Calculated properties

* CO4Si in F-43m, no. 216: PW91 calculated E_g 5.8 eV
* Nb3Rh in Pm-3n, +1.6% biaxial strain in the (001) plane: LDA (VWN) calculated E_g 0.0 eV; vs experimental value: unstrained Nb3Rh (Pm-3n): band gap = 0 eV (a metal, no gap)
* defect chalcopyrite ZnGa2Te4 in I-4: DFT (PBE) calculated E_g 1.0 eV; vs experimental value: band gap = 1.35 eV (defect chalcopyrite, 298 K)
* Bi2InS6Sb, 2D sheet: GLLB-SC calculated E_g 1.9 eV
* GaO8P2Sc in P-4, no. 81, -1% biaxial strain in the (001) plane: HSEsol calculated E_g 6.8 eV
* O3-NaO2Sc: mBJ calculated E_g 5.5 eV
* wurtzite boron monophosphide in P63mc, no. 186: DFT (PBEsol) calculated E_g 0.9 eV; vs experimental value: BP (F-43m): band gap = 2.1 eV (indirect)
* ZrNb2N3 in Immm, +1% biaxial strain in the (001) plane: r2SCAN meta-GGA calculated E_g 0.0 eV
* niobium(IV) selenide, 2D sheet, -1.2% uniaxial strain in its plane, at right angles to a shortest lattice vector: DFT (PBEsol) calculated E_g 0.0 eV
* CdHgSeTe in P3m1, no. 156, -0.5% uniaxial strain along [0001]: DFT (PBEsol) calculated E_g 0.0 eV
* zinc-blende GeSi: HSE06+SOC calculated E_g 1.0 eV; vs experimental value: Si0.5Ge0.5 (alloy, amorphous): optical gap = 1.43 eV (film, hydrogenated a-Si,Ge:H, about 50 at.% Ge, magnetron sputtered, Tauc plot)
* Ba2TiSnO6 in P4/mmm: LAK calculated E_g 3.2 eV
* Ga4SeTe3 in P3m1, no. 156, +3% uniaxial strain along [0001], other dimensions held: r2SCAN+D3(BJ) calculated E_g 0.9 eV
* Sr2HfSnO6 in I4/m: DFT-LDA calculated E_g 4.4 eV
* HfO4W in Cmmm, no. 65, at 8 GPa: DFT (PBEsol) calculated E_g 0.0 eV
* Cd2Se3Zn in I-4m2, no. 119: r2SCAN meta-GGA calculated E_g 1.2 eV; vs experimental value: Cd2Se3Zn (alloy, P63mc): band gap = 1.99 eV (295 K, photoluminescence)
* In4S2SeTe in R3m, no. 160, +1.12% shear strain between [1-100] and [0001]: DFT-LDA calculated E_g 0.1 eV
* GaVCGe in P3m1, at 1.5 GPa: revPBE calculated E_g 0.0 eV
* Ge4NiRu in R-3m, no. 166, +2% biaxial strain in the (10-10) plane: r2SCAN meta-GGA calculated E_g 0.0 eV
* GeO4Si in P21212, no. 18: HSE06@PBE calculated E_g 5.2 eV
* GaInS2, 2D sheet: HSE03 calculated E_g 2.5 eV
* Al5InP6 in P31m, no. 157: r2SCAN meta-GGA calculated E_g 2.2 eV
* N5Nb2Ti2Zr in Cm, no. 8, on the lattice of Hf2ZrTi2N5: r2SCAN meta-GGA calculated E_g 0.0 eV
* SbScSeTe2, 2D sheet: DFT (PBEsol) calculated E_g 0.8 eV
* rhombohedral chromic bromide: WC calculated E_g 1.3 eV; vs experimental value: optical gap = 1.68 eV (4.2 K, optical absorption)
* purple plague (AuAl2) in Fm-3m, at 3 GPa: DFT (PBEsol) calculated E_g 0.0 eV; vs experimental value: AuAl2 (Fm-3m) at ambient pressure: band gap = 0 eV (a metal, no gap)
* orthorhombic potassium tetrathioantimonate: HSE06@PBE calculated E_g 3.2 eV
* Au2GaAlS4 in I-4, at 3 GPa: DFT-LDA calculated E_g 0.5 eV
* h-boron nitride in P63/mmc, no. 194, -2.4% biaxial strain in the (0001) plane: DFT-LDA calculated E_g 3.6 eV; vs experimental value: unstrained BN (hexagonal, P63/mmc): band gap = 6.0 eV (direct)
* Sr3Ti2SnO9 in P4/mmm: PBE0 calculated E_g 4.0 eV
* TaNbV2O10 in P4: LAK calculated E_g 2.2 eV
* manganese(II) metasilicate in R3c, no. 161, at 2.5 GPa: DFT (PBE) calculated E_g 2.7 eV